First-principles data

| formula | space group | system | theory | result | experiment |
|---|---|---|---|---|---|
| hexagonal close-packed zirconium | - | - | WC | lowest ω$_{opt}$(Γ) (< 0 if imaginary) 65.11 1/cm | - |
| rhombohedral Ge$_4$Si$_3$C$_3$ | R3m, #160 | - | GFN1-xTB (tight binding) | lowest ω$_{opt}$(Γ) (< 0 if imaginary) -498.2 1/cm | - |
| sinoite (disilicon dinitride oxide) | - | -2.4% uniaxial strain along [010] | DFT-PBE | lowest ω$_{opt}$(Γ) (< 0 if imaginary) 189.2 1/cm; mean electronic dielectric constant ε$_∞$ 3.378; long-wavelength index of refraction (isotropic average) 1.838 | unstrained Si2N2O (Cmc21): refractive index = 1.74 (at 589 nm, least principal value) |
| InGaAlP3 | P3m1 | - | PET-OMAD-S (machine-learned potential) | lowest ω$_{opt}$(Γ) (< 0 if imaginary) 54.01 1/cm | - |
| orthorhombic Al$_3$AsSb$_2$ | Imm2, #44 | - | DFT-r2SCAN | lowest ω$_{opt}$(Γ) (< 0 if imaginary) 71.32 1/cm | - |
| monoclinic Se$_3$Cl$_2$ | P2$_1$/c, #14 | - | SevenNet-l3i5+D3(BJ) (machine-learned potential) | lowest ω$_{opt}$(Γ) (< 0 if imaginary) 24.50 1/cm | - |
| hexagonal Pb$_2$RbPBr$_2$ | P-6m2, #187 | -2% biaxial strain in the (0001) plane | DFT-PBE | lowest ω$_{opt}$(Γ) (< 0 if imaginary) 37.44 1/cm | - |
| WMoO6 | P4mm | at 9 GPa | DFT-PBE | lowest ω$_{opt}$(Γ) (< 0 if imaginary) -602.4 1/cm | - |
| chalcopyrite silver aluminium telluride | - | +3% uniaxial strain along [100] | DFT-r2SCAN | lowest ω$_{opt}$(Γ) (< 0 if imaginary) 30.94 1/cm; mean electronic dielectric constant ε$_∞$ 7.569; long-wavelength index of refraction (isotropic average) 2.751 | - |
| cubic GaHg$_3$N | Pm-3m, #221 | - | DFT-PBEsol | lowest ω$_{opt}$(Γ) (< 0 if imaginary) 10.16 1/cm | - |
| tetragonal Ga$_2$NiRu | P4/mmm, #123 | - | DFT (LDA) | lowest ω$_{opt}$(Γ) (< 0 if imaginary) 124.7 1/cm | - |
| CaC2-type lutetium dicarbide | I4/mmm, #139 | - | DFT-PBEsol | lowest ω$_{opt}$(Γ) (< 0 if imaginary) 332.6 1/cm | - |
| C40 chromium disilicide | - | - | DFT-PBEsol | lowest ω$_{opt}$(Γ) (< 0 if imaginary) 205.3 1/cm | - |
| orthorhombic GeTiO$_4$ | Cmmm, #65 | - | DFT-PBEsol | lowest ω$_{opt}$(Γ) (< 0 if imaginary) 111.1 1/cm | - |
| trigonal Al$_7$Rh$_3$TiW | P312, #149 | - | PET-OMAD-S (machine-learned potential) | lowest ω$_{opt}$(Γ) (< 0 if imaginary) 72.37 1/cm | - |
| NiCuSn2 | P3m1 | - | MACE-MPA-0 (machine-learned potential) | lowest ω$_{opt}$(Γ) (< 0 if imaginary) 46.86 1/cm | - |
| tetragonal ordered In$_{0.5}$Ga$_{0.5}$N | P-4m2, #115 | - | PET-OMAD-S (machine-learned potential) | lowest ω$_{opt}$(Γ) (< 0 if imaginary) 140.1 1/cm | - |
| monoclinic MoZrO$_5$ | Pm, #6 | - | PET-MAD-S 1.6 (machine-learned potential) | lowest ω$_{opt}$(Γ) (< 0 if imaginary) -288.8 1/cm | - |
| wurtzite cadmium(II) selenide | - | -1.6% biaxial strain in the (11-20) plane | PET-OMAD-S (machine-learned potential) | lowest ω$_{opt}$(Γ) (< 0 if imaginary) 30.31 1/cm | - |
| hexagonal NbYN$_2$S | P-6m2, #187 | +1% uniaxial strain along [0001] | MACE-MPA-0 (machine-learned potential) | lowest ω$_{opt}$(Γ) (< 0 if imaginary) 57.82 1/cm | - |
| rhombohedral TlYO$_3$ | R32, #155 | - | DFT-PBEsol | lowest ω$_{opt}$(Γ) (< 0 if imaginary) 101.4 1/cm | - |
| monoclinic AlGa$_3$In$_2$N$_6$ | Cm, #8 | - | GFN1-xTB (tight binding) | lowest ω$_{opt}$(Γ) (< 0 if imaginary) 66.05 1/cm | - |
| TiSi2O6 | C2 | +1% biaxial strain in the (100) plane | DFT-PBEsol | lowest ω$_{opt}$(Γ) (< 0 if imaginary) 74.43 1/cm; mean electronic dielectric constant ε$_∞$ 2.856; long-wavelength index of refraction (isotropic average) 1.690 | - |
| tetragonal titania | P4$_2$/nmc, #137 | on the lattice of ZrO2 | PET-OMat-S+D3(BJ) (machine-learned potential) | lowest ω$_{opt}$(Γ) (< 0 if imaginary) -135.2 1/cm | - |